langasite-type Ba₃Ga₂Ge₄O₁₄
functional: DFT-r2SCAN
volume per atom: 14.0 Å3/atom
experimental value: volume = 14.34 Å³/atom (diffraction)

C₂HfSe₂Ti₃ (P3m1)
functional: DFT-r2SCAN
volume per atom: 14.1 Å3/atom

MnVF5 (Immm)
functional: r2SCAN+U
volume per atom: 13.7 Å3/atom

Hf2ZrNbN4 (P2/m)
functional: DFT-r2SCAN
volume per atom: 11.5 Å3/atom

Sc4PtZn2Ga (R-3m)
functional: DFT-r2SCAN
volume per atom: 18.2 Å3/atom

Ni₃Sb (Pm3̄m)
functional: DFT-r2SCAN
volume per atom: 12.6 Å3/atom
experimental value: Ni3Sb (Pmmn): volume = 13.02 Å³/atom (diffraction)

Al₃CrSc₂ (P6₃/mmc)
functional: DFT-r2SCAN
volume per atom: 17.9 Å3/atom

Nb₃VW₄ (P4/mmm)
functional: DFT-r2SCAN
volume per atom: 16.2 Å3/atom

CsGdPo₂ (R3̄m)
functional: r2SCAN+rVV10
volume per atom: 42.1 Å3/atom

BeBiF₆K (P2₁/m)
functional: DFT-r2SCAN
volume per atom: 13.9 Å3/atom

Ho₃Rh₉Si₂Sn₃ (P6̄2m)
functional: DFT-r2SCAN
volume per atom: 16.7 Å3/atom

Rh2SnP (P21/c)
functional: DFT-r2SCAN
volume per atom: 15.9 Å3/atom